First-principles data

1. orthorhombic K5Pd2As2 [#63]: r2SCAN+rVV10 volume 29.0 Å³ per atom
2. cubic Ti2MoCd [#225]: r2SCAN+rVV10 volume 16.7 Å³ per atom
3. BaPdN [P42/mmc]: DFT-r2SCAN volume 21.0 Å³ per atom
4. monoclinic TlIClF [#11]: rev-vdW-DF2 volume 29.4 Å³ per atom
5. monoclinic FeNiP2 [#11]: DFT-PBEsol volume 11.3 Å³ per atom
6. orthorhombic NaMgBi [#62]: r2SCAN+rVV10 volume 27.5 Å³ per atom
7. trigonal SrZn2Sb2 [#164]: r2SCAN+rVV10 volume 26.8 Å³ per atom [observed: volume = 27.06 Å³/atom (diffraction)]
8. SrAu2SiSe4 [I222]: r2SCAN+rVV10 volume 25.9 Å³ per atom
9. orthorhombic cesium tin bromide [#62]: r2SCAN+rVV10 volume 38.0 Å³ per atom
10. hexagonal ThPtSi [#186]: DFT-r2SCAN volume 21.3 Å³ per atom
11. rhombohedral Pd2Cu3Zn4In [#166]: DFT-r2SCAN volume 13.9 Å³ per atom
12. SrZn2P2 [Pnma]: DFT-r2SCAN volume 20.0 Å³ per atom